Simulation summary

PrZrIr (space group Pnma) by DFT-r2SCAN => mean atomic volume 23.8 A^3/atom
stannite Cu2HgSiTe4 (space group I-42m, tetragonal) by r2SCAN+rVV10 => mean atomic volume 27.5 A^3/atom
Rh8Sn (space group I4/mmm) by DFT-r2SCAN => mean atomic volume 14.4 A^3/atom
TiZnAl2 (space group P4/mmm) by DFT-r2SCAN => mean atomic volume 15.0 A^3/atom
monoclinic IrV3O9 (space group C2/c, monoclinic) by r2SCAN+U => mean atomic volume 15.4 A^3/atom
trigonal HfTi4Se10 (space group P-3m1, trigonal) by r2SCAN+D4 => mean atomic volume 23.0 A^3/atom
orthorhombic Li3MoO4 (space group Pmmn, orthorhombic) by DFT-r2SCAN => mean atomic volume 10.2 A^3/atom
T′-La2PdO4 by DFT-r2SCAN => mean atomic volume 14.9 A^3/atom; vs observed: volume = 14.82 Å³/atom (diffraction)
tetragonal Ag2BeSnSe4 (space group I-42m, tetragonal) by DFT-HSE06 => mean atomic volume 24.5 A^3/atom
tetragonal Cu2MgSiTe4 (space group I-42m, tetragonal) by HSEsol => mean atomic volume 27.2 A^3/atom
monoclinic NaGaGe2O6 (space group C2/c, monoclinic) by r2SCANh => mean atomic volume 11.3 A^3/atom; vs observed: volume = 11.46 Å³/atom (293 K, diffraction)
Ca5Ta4O15 (space group P-3c1) by DFT-HSE06 => mean atomic volume 12.4 A^3/atom
rhombohedral Zr3TiN4 (space group R-3m, rhombohedral) by DFT-PBEsol => mean atomic volume 11.2 A^3/atom
monoclinic Cu2Te3 (space group C2/m, monoclinic) by rev-vdW-DF2 => mean atomic volume 23.2 A^3/atom
NiIr2 (space group Immm) by DFT-r2SCAN => mean atomic volume 13.0 A^3/atom
HfZn3 (space group P63/mmc) by r2SCAN+rVV10 => mean atomic volume 15.4 A^3/atom
B20 iron monosilicide by DFT (LDA) => mean atomic volume 10.4 A^3/atom
La4Cu5Sb8 (space group P4mm) by DFT-r2SCAN => mean atomic volume 24.2 A^3/atom
rhombohedral Hf3Fe8Zn (space group R3m, rhombohedral) by DFT-r2SCAN => mean atomic volume 14.0 A^3/atom
high-temperature Na2Ti3Cl8 by r2SCAN+U => mean atomic volume 24.5 A^3/atom; vs observed: volume = 24.20 Å³/atom (diffraction)
trigonal Dy2O2(CN2) (space group P-3m1, trigonal) by DFT-r2SCAN => mean atomic volume 13.9 A^3/atom
orthorhombic La2ZrO5 (space group Pnma, orthorhombic) by DFT-HSE06 => mean atomic volume 15.6 A^3/atom
cubic Sr3Ni4In4 (space group I-43m, cubic) by DFT-r2SCAN => mean atomic volume 22.5 A^3/atom
orthorhombic Ti8Rh7Al15 (space group Imm2, orthorhombic) by DFT-r2SCAN => mean atomic volume 15.0 A^3/atom